Computed values

rVV10 predicts that FeN3O3Br (P63mc, no. 186) has a calculated lowest direct bandgap of 1.224 eV.
Measurements on N2 (Pa-3) find an optical gap of 8.5 eV (film, 6 K, VUV absorption). PBEsol+D3(BJ) gives N (P42/mnm, no. 136) a calculated lowest direct bandgap of 6.748 eV.
GW (G₀W₀@r2SCAN) gives KBaP (F-43m, no. 216) (+1.2% equibiaxial strain in (110)) a calculated lowest direct bandgap of 2.225 eV.
PBEsol predicts that FrKNaSb (P-3m1) has a calculated lowest direct bandgap of 0.309 eV.
evGW@r2SCAN predicts that La3Ag3Sb4 (I-43d) (on the lattice of La3Au3Sb4) has a calculated lowest direct bandgap of 1.027 eV.
HSE12s gives Na2Te5 (C2/m) a calculated lowest direct bandgap of 0.631 eV.
HISS gives C10H8N2S (P-1, no. 2) (at 4.5 gigapascals) a calculated lowest direct bandgap of 4.359 eV and a hole eff. mass (directional harmonic avg.) of 2.099 m_0.
HSE06+D3(BJ) predicts that SPF3 (Pnma, no. 62) has a calculated lowest direct bandgap of 4.297 eV.